{"formula": "C15 Laves phase TaV2", "case": "biaxial ε∥ = +1%, (001) plane", "xc": "DFT (LDA)", "volume [A^3/atom]": 14.3, "lab value": "unstrained TaV2 (Fd-3m): volume = 15.29 Å³/atom (diffraction)"}
{"formula": "TiW3", "sg": "#123", "xc": "EAM (force field)", "volume [A^3/atom]": 16.2}
{"formula": "TaNbN2", "sg": "#123", "xc": "DFT (r2SCAN)", "volume [A^3/atom]": 10.7}
{"formula": "TiIn3N4", "sg": "#221", "xc": "DFT-PBEsol", "volume [A^3/atom]": 12.0}